formula  space group  system  method  remark  V/N [Å3/atom]  measured
Ni5CuAg2Ru4  #8  Cm-ordered, unlike-pair fraction 22%  PBEsol  -  13  -
ordered AlP0.625As0.375  #38  Amm2-ordered, unlike-pair fraction 38%  r2SCAN  -  21  -
ordered PbGe0.2Sn0.8  #160  -  PET-MAD-S 1.6 (machine-learned potential)  -  37  -
Ru2TaZr  #123  +2.4% axial strain in the [100] direction  r2SCAN  -  17  -
SnCd2Cu4SiS2Se6  #8  +3% axial strain in the [001] direction  r2SCAN  -  23  -
Bi8Te3  #166  -3% axial strain in the [0001] direction  SCAN+rVV10  -  34  -
Nb15Ti  #221  biaxially strained by +1.6% in the (110) plane  HSE06  -  18  -
Al10Cu2MoW3  #123  biaxially strained by -1% in the (001) plane  r2SCAN  -  14  -
RuTi3Ni4Ge4  P3m1  -  PET-OMat-S (machine-learned potential)  -  14  -
PdZrSr2O6  #225  -  r2SCAN  -  13  -
SnZr4InN4  #8  -  PET-OMAD-S (machine-learned potential)  -  16  -
Sn3Ni4Sb  #25  -  r2SCAN  -  17  -
CsSnI3 (cesium tin iodide)  #63  -  r2SCAN  -  46  CsSnI3 (Pnma): volume = 43.59 Å³/atom (300 K, diffraction)
Ni2Al3  I4/mmm  -  PBEsol  -  12  -
Ti4N3  #139  under an applied pressure of 10 GPa  r2SCAN  -  10  -
Co4Pd  #12  -  EAM (force field)  -  12  -
Sc4La2P2S  #8  -  PBEsol  -  22  -
C4H4Cl2  #2  under an applied pressure of 4.5 GPa  r2SCAN+D3(BJ)  -  10  -
MgTiFe4  F-43m  +0.5% uniaxial strain along [111]  PBEsol  doubtful  12  -
BiNa2LaS4  #10  -  r2SCAN  -  25  -
C14H24Ge2  #12  -  rVV10  -  10  -
WCo2Si3  #115  biaxially strained by -0.8% in the (001) plane  HSE06  -  13  -
C4H12Ag2N4O8Pt  #14  under an applied pressure of 2 GPa  r2SCAN+D3(BJ)  -  9  C4H12Ag2N4O8Pt (P21/c) at ambient pressure: volume = 10.39 Å³/atom (120 K, diffraction)
C4H7BrINS2  Cc  -1.5% uniaxial strain along [100]  rVV10  -  14  unstrained C4H7BrINS2 (Cc): volume = 14.56 Å³/atom (293 K, diffraction)
ReNb6  #148  -  r2SCAN  -  17  -
Zr2I5F  Amm2  -  r2SCAN+D3(BJ)  -  38  -
ZnHgCd4Te6  #156  +2% axial strain in the [0001] direction  Stillinger-Weber (force field)  -  33  -
CoIr4Hf5  #123  -  PBEsol  not the ground state  17  -
ZrSc2MgO6  #146  -  r2SCAN  -  12  -
NiAg8  #139  biaxially strained by -1.5% in the (001) plane  HSE12  -  17  -
Ti4HfN  #15  -  PET-MAD-S 1.6 (machine-learned potential)  -  16  -
copper molybdate-III  -  biaxially strained by -2% in the (001) plane  MACE-MPA-0 (machine-learned potential)  -  11  unstrained CuMoO4 (P-1): volume = 11.13 Å³/atom (diffraction)